Compound & Space group & observed & Functional & Average volume per atom [Å3/atom] \\
\hline
Zn2Sc2(CN2)5 & No. 12 & - & GGA-PBE & 12.6 \\
Ra2SbI & Fm-3m & - & HSEsol & 39.9 \\
CsCdAuS2 & Cmme & volume 27.93 Å³/atom (diffraction) & HSEsol & 27.8 \\
MoFe3 & No. 194 & - & GGA-PBEsol & 11.2 \\
CrRuF7 & No. 4 & - & r2SCAN+U & 12.8 \\
Mn3Ge2As & No. 63 & - & r2SCAN meta-GGA & 16.5 \\
Be13Sb & No. 226 & - & r2SCAN+rVV10 & 9.6 \\
PmYO3 & No. 8 & - & r2SCAN meta-GGA & 14.5 \\